Q: What does r2SCAN give for ceria (ceric oxide)?
A: The net magnetic moment μ is 0.00 μB per atom.

Task: estimate the r2SCAN result for hexagonal RbSr2AsI2 in P63/mmc.
Answer: volumetric mass density 4.10 g cm⁻³, energy relative to the most stable decomposition products 22 meV atom⁻¹ and E_coh per atom 3.31 eV/atom

Task: estimate the r²SCAN+rVV10 result for the (001) surface of orthorhombic B14Se5 in Cmcm (remark: may be polar).
Answer: surface formation energy 0.92 J m-2

Q: What does r²SCAN+rVV10 give for MnSc2HfSe6 in Fdd2?
A: The V/N is 23.5 Å³/atom.

Task: estimate the r2SCAN result for trigonal AuAl5Si4 in P3.
Answer: V/N 18.6 Å³/atom

Task: estimate the r2SCAN result for Ni3MoO6 in R3.
Answer: net magnetic moment μ 0.00 μB per atom

Q: What does r²SCAN+rVV10 give for LaAg3Sb2 in Pmma?
A: The formation energy from the elements is -0.54 eV/atom.

Task: estimate the r²SCAN+rVV10 result for BaIn2Sb2 in R-3m.
Answer: compression modulus 40 GPa

Task: estimate the r2SCAN result for tetragonal Mn3TiN3 in P4/mmm.
Answer: formation energy from the elements -0.90 eV/atom

Q: What does r²SCAN+rVV10 give for Tl2OsCOBr2F3 in P21/c?
A: The compression modulus is 17 GPa.

Q: What does vdW-DF-cx give for rhombohedral germanium(II) telluride in R3m?
A: The V/N is 36.0 Å³/atom.
Experiment gives GeTe (Fm-3m) a volume of 26.81 Å³/atom (diffraction).

Task: estimate the PBEsol result for monoclinic Na2CoSn5 in C2.
Answer: formation energy from the elements -0.03 eV/atom

Task: estimate the r²SCAN+U+rVV10 result for monoclinic TiAsO3 in P21/c.
Answer: net magnetic moment μ 0.00 μB per atom

Q: What does r2SCAN give for hexagonal CoPd5Ge3 in P-62m?
A: The V/N is 14.7 Å³/atom.

Task: estimate the r2SCAN result for monoclinic Sr2In3N2 in P2/m.
Answer: net magnetic moment μ 0.00 μB per atom

Q: What does r2SCAN give for ZnGa2TiO6 in Cm?
A: The volumetric mass density is 5.42 g cm⁻³, the energy relative to the most stable decomposition products is 40 meV atom⁻¹ and the E_coh per atom is 5.25 eV/atom.

Task: estimate the PBEsol+DMFT at 600 K with a fixed double counting result for cubic Co2FeGa in Fm-3m (double counting: fixed, kelvin: 600).
Answer: magnetic-ion contribution to the states at the poorer edge of the DMFT gap (0 if there is no gap or a wide band sets it) 0.00 %

Task: estimate the r2SCAN result for monoclinic Nb2MoO6 in P21/m.
Answer: V/N 11.2 Å³/atom

Task: estimate the derived from r²SCAN and from AFQMC on cohesion (with the RPA's size correction) result for CuPN2 in I-42d.
Answer: cohesive energy per unit volume (AFQMC) 0.47 eV/Å³

Task: estimate the r2SCAN result for tetragonal tristrontium aluminate in I4/mmm.
Answer: modulus of rigidity 76 GPa and elastic modulus 191 GPa

Task: estimate the r²SCAN+U result for orthorhombic MnPoO3 in Pbca.
Answer: compression modulus 96 GPa

Task: estimate the r2SCAN result for monoclinic SrCoMnN2 in Pc.
Answer: volumetric mass density 5.80 g cm⁻³, energy relative to the most stable decomposition products 248 meV atom⁻¹ and E_coh per atom 4.29 eV/atom

Task: estimate the r2SCAN result for Sr3Al5P in P21/m.
Answer: formation energy from the elements -0.51 eV/atom

Q: What does PBEsol+DMFT at 600 K with U = 7 eV and a fixed double counting give for tetragonal Ni2Pd3 in I4/mmm (u: 7.0, double counting: fixed, kelvin: 600)?
A: The magnetic-ion contribution to the states at the poorer edge of the DMFT gap (0 if there is no gap or a wide band sets it) is 0.00 %.